compound & symmetry & system & expt. & functional & volume [Å³ per atom] \\
\hline
carbon dioxide (CO$_2$) & P4$_2$/mnm, No. 136 & at a pressure of 1 GPa & CO2 (Pa-3) at ambient pressure: volume 14.82 Å³/atom (150 K, diffraction) & PBEsol+D3 & 12 \\
BaTeP$_2$O$_8$ & C2/m, No. 12 & - & - & AM05 & 15 \\
TiGeSe & P4/nmm, No. 129 & +0.5% uniaxial strain parallel to [100] & - & PBEsol & 17 \\
Cu$_2$HgSiO$_4$ & Pmn2$_1$, No. 31 & - & - & MACE-MPA-0 (machine-learned potential) & 13 \\
Bi$_2$Sb$_2$Te$_3$S$_3$ & Pm, No. 6 & - & - & r2SCAN+rVV10 & 30 \\
CdNbPt$_2$ & P4/mmm, No. 123 & - & - & r²SCAN & 17 \\
Ag$_2$InBr$_5$ & Cmcm, No. 63 & - & - & PBEsol & 30 \\
Cu7PtIn & Imm2 & - & - & MACE-MPA-0 (machine-learned potential) & 14 \\